1. vanadium aluminium carbide MAX phase: r²SCAN+D3 (remark: without LO-TO splitting) maximum zone-center phonon frequency (no LO-TO splitting) 711 cm^-1
2. CdI2-type zirconium(IV) selenide: DFT-LDA (remark: without LO-TO splitting) maximum zone-center phonon frequency (no LO-TO splitting) 251 cm^-1
3. 2H-WSe2 in P63/mmc: PET-OMAD, harmonic, on a structure that the potential relaxed and DFT didn't (remark: without LO-TO splitting) maximum zone-center phonon frequency (no LO-TO splitting) 304 cm^-1 [experiment: highest zone-centre phonon = 310 cm⁻¹ (resonant Raman scattering)]
4. 1T-zirconium(IV) sulfide: r²SCAN+D4 (remark: without LO-TO splitting) maximum zone-center phonon frequency (no LO-TO splitting) 328 cm^-1 [experiment: highest zone-centre phonon = 334 cm⁻¹ (1T trigonal, 300 K, micro-Raman spectroscopy)]
5. zinc-blende GaAs in F-43m: SCAN (remark: without LO-TO splitting) maximum zone-center phonon frequency (no LO-TO splitting) 267 cm^-1 [experiment: highest zone-centre phonon = 267.5 cm⁻¹ (zone-centre TO phonon)]
6. aluminium arsenide: MS2 (remark: without LO-TO splitting) maximum zone-center phonon frequency (no LO-TO splitting) 366 cm^-1 [experiment: highest zone-centre phonon = 363 cm⁻¹ (zinc blende, Raman)]
7. Cs2SO4 in Pnma: r²SCAN, harmonic (remark: without LO-TO splitting) maximum zone-center phonon frequency (no LO-TO splitting) 1134 cm^-1
8. scheelite calcium tungsten oxide: PBEsol, harmonic, on the crystal relaxed again in that (remark: without LO-TO splitting) maximum zone-center phonon frequency (no LO-TO splitting) 906 cm^-1 [experiment: highest zone-centre phonon = 912 cm⁻¹ (scheelite, quoted from earlier observation)]